{"compound": "tetragonal Co₂PtS₃", "space_group": "P-4m2", "method": "r2SCAN+rVV10 fit to orders, mean field", "mean-field Néel temperature by the fit to orders [K]": 617}
{"compound": "orthorhombic LuRuO₄", "space_group": "Pca2₁", "method": "hybrid DFT (HSE06)", "calculated band gap [eV]": 1.84}
{"compound": "Mg2Mo3O11", "space_group": "P3", "method": "DFT (r2SCAN)", "density [g/cm³]": 2.50, "cohesive energy [eV/atom]": 5.54}
{"compound": "rhombohedral Eu₂ZnTiO₆", "space_group": "R3", "method": "DFT (r2SCAN)", "formation energy [eV/atom]": -2.89}
{"compound": "RbYS2", "space_group": "P-6m2", "method": "hybrid DFT (HSE06)", "volume [Å³/atom]": 27.5, "expt.": "RbYS2 (R-3m): volume 26.95 Å³/atom (302 K, diffraction)"}
{"compound": "triclinic PbNiF₈", "space_group": "P-1", "system": "NSP calculation", "method": "DFT-PBE", "volume [Å³/atom]": 15.2}
{"compound": "monoclinic Li₄Mo₃O₁₁", "space_group": "C2", "method": "DFT (r2SCAN)", "formation energy [eV/atom]": -2.22}
{"compound": "Heusler Co₂TiGa", "method": "DFT (r2SCAN)", "largest atomic moment [μB]": 1.17, "magnetisation [T]": 0.00, "size of the spin polarisation at Fermi level [%]": 0.0, "lead of parallel spins over the best other order [meV per magnetic atom]": -40.9, "expt.": "net moment 0.188 μB/atom"}
{"compound": "hexagonal BaAlSbO", "space_group": "P6₃mc", "method": "DFT (r2SCAN)", "volume [Å³/atom]": 26.0}
{"compound": "monoclinic LaAcMo₂N₆", "space_group": "Cm", "method": "r2SCAN+D4", "formation energy [eV/atom]": -1.15}
{"compound": "ScCrFeSi2", "space_group": "I-4m2", "method": "DFT (r2SCAN)", "net magnetic moment [μB/atom]": 0.00}
{"compound": "LuPtGa", "space_group": "P-62m", "method": "DFT (r2SCAN)", "bulk modulus [GPa]": 128}